Formula & Symmetry & Case & Functional & Remark & Result & experimental value \\
\hline
rhombohedral HfMgO6Zn3 & R3m & - & LAK & - & calculated band-gap energy 2.36 eV & - \\
tetragonal Mn (manganese) & I4/mmm & under 6 GPa pressure & WC & - & density of states N(E) averaged over approximately EF ± 0.2 eV 1.392 states/eV per atom; mean magnitude of the group velocity on the Fermi surface 4.255 10⁵ m/s & - \\
rhombohedral In3Mn14Sr2 & R-3 & - & DFT-PBE & - & net magnetic moment μ 0.01 Bohr magnetons per atom & - \\
alpha-ThSi2-type lanthanum disilicide & - & +4.5% [110]/[001] shear strain & r2SCAN+D3(BJ) & - & density of states N(E) averaged over approximately EF ± 0.2 eV 0.430 states/eV per atom & - \\
tetragonal AgKTe & P4/nmm & uniaxial strain ∥ [100]: +1.5%, transverse dimensions constant & HSE03 & - & calculated lowest direct bandgap 1.393 eV & - \\
orthorhombic Hf3O8Sn & C222 & - & AM05 & - & calculated band-gap energy 4.14 eV & - \\
SSeZr & - & two-dimensional (2D) nanosheet & DFT-HSE06 & doubtful & ionization potential (IP) 6.21 eV & - \\
zinc-blende CdS & F-43m & at 8 GPa & DFT-PBEsol & - & calculated lowest direct bandgap 1.213 eV & CdS (zincblende, F-43m) at ambient pressure: band gap 2.4 eV (300 K, direct) \\
GeSi4C4Sn & P3m1 & - & r2SCAN+rVV10 & - & density of states N(E) averaged over approximately EF ± 0.2 eV 0.120 states/eV per atom & - \\
orthorhombic Al4TaTi & Imma & under uniaxial strain of +3% in the [010] direction & DFT-PBEsol & - & density of states N(E) averaged over approximately EF ± 0.4 eV 0.503 states/eV per atom; total energy per atom referenced to zero strain 7.063 meV/atom; σ_uniaxial (tensile > 0) 4.734 GPa & - \\
macedonite (lead titanate) & - & - & PET-OMAD-S (machine-learned potential) & - & atomic volume 12.6 A^3/atom & volume 12.68 Å³/atom (298 K, diffraction) \\
cubic Ba2BiO6Sc & Fm-3m & P4/mmm ordered phase, 100% dissimilar pairs & DFT-r2SCAN & doubtful & reciprocal of the direction-averaged inverse hole effective mass 1.195 mₑ & - \\
orthorhombic Ba2CaO9Ti3 & Amm2 & (001)-plane biaxial strain: -1.5% & rigid-ion Morse (force field) & doubtful & atomic volume 12.1 A^3/atom & - \\
bcc nickel & - & - & DFT-r2SCAN & - & net magnetic moment μ 0.61 Bohr magnetons per atom & Ni (bcc, Im-3m): saturation moment per atom 0.52 μB (film, grown on GaAs(100), thickness up to 3.5 nm) \\
orthorhombic tridymite (silica) & C2221 & (001)-plane biaxial strain: +1.5% & DFT-PBE & - & calculated lowest direct bandgap 5.584 eV & unstrained SiO2 (P42/mnm): optical gap 8.75 eV (single crystal, 290 K, optical absorption threshold) \\
wurtzite SiGe & P63mc & - & HSEsol & - & calculated lowest direct bandgap 0.976 eV & - \\
cubic Li2WO4 (lithium tungstate) & Fd-3m & - & DFT-PBEsol & without LO-TO splitting & highest optical phonon frequency at Γ 925 cm⁻¹ & - \\
NiAs-type chromium monotelluride & - & (11-20)-plane biaxial strain: -1.2% & DFT-PBEsol & - & calculated band-gap energy 0.00 eV & unstrained CrTe (B8_1 (NiAs type), P63/mmc): band gap 0 eV (metallic, no gap) \\
CrWHfN3 & P3m1 & - & DFT-PBEsol & not the ground state & ρ 12.72 g/cc; mean distance to the closest neighbouring atom 2.119 angstrom; unit-cell parameter a 3.052 angstrom; unit-cell edge length c 7.385 angstrom; average distance from the W site to its 6 nearest neighbors 2.168 angstrom & - \\
rhombohedral O3ScY & R3c & - & DFT-PBE & - & enthalpy of formation -3.54 eV per atom & - \\
trigonal CdS3SeZn3 & P3m1 & (0001)-plane biaxial strain: +4.5% & Stillinger-Weber (force field) & without LO-TO splitting & highest optical phonon frequency at Γ 441 cm⁻¹ & - \\
tetragonal O6RuSnSr2 & P4/mmm & under 8 GPa pressure & SCAN & not the ground state & density of states N(E) averaged over approximately EF ± 0.2 eV 0.172 states/eV per atom & - \\
SiC & Cm & +1.6% uniaxial strain along [010] & DFT-PBEsol & - & density of states N(E) averaged over approximately EF ± 0.2 eV 0.205 states/eV per atom; total energy per atom referenced to zero strain 1.763 meV/atom; σ_uniaxial (tensile > 0) 3.766 GPa & - \\
monoclinic Ca2FeIn2O6 & C2/m & - & PBE+U & - & atomic volume 13.8 A^3/atom & - \\
Sr2ZrHfO6 & Pmm2 & - & MACE-MPA-0 (machine-learned potential) & - & atomic volume 14.6 A^3/atom & - \\
Cu2O & Pn-3m & +2.4% biaxial strain in the (111) plane & DFT-PBE & - & lowest q = 0 optical phonon frequency ν_opt (minus sign if imaginary) 69.92 cm⁻¹ & - \\
trigonal CGe3 & P3m1 & cell parameters taken from Si3C & DFT-PBEsol & - & density of states N(E) averaged over approximately EF ± 0.2 eV 0.244 states/eV per atom; mean magnitude of the group velocity on the Fermi surface 6.305 10⁵ m/s & - \\
SnGeSi4O12 & C2 & +1% biaxial strain in the (001) plane & PET-OMat-S (machine-learned potential) & - & atomic volume 14.5 A^3/atom & - \\
monoclinic Si7Sn9 & Cm & (001)-plane biaxial strain: +2.4% & DFT (LDA) & - & atomic volume 27.3 A^3/atom & - \\
ScBN2 & P-6m2 & on the lattice of AlBN2 & vdW-DF-C09 & - & calculated band-gap energy 0.00 eV & - \\
rhombohedral TiAl (titanium aluminide) & R-3m & - & MACE-MPA-0 (machine-learned potential) & - & enthalpy of formation -0.22 eV per atom & TiAl (P4/mmm): formation enthalpy -0.377 eV per atom \\
PrNi2Si2 & I4/mmm & - & DFT-PBE & doubtful & density of states N(E) averaged over approximately EF ± 0.2 eV 1.383 states/eV per atom; near-EF spin polarization 47.60 % & - \\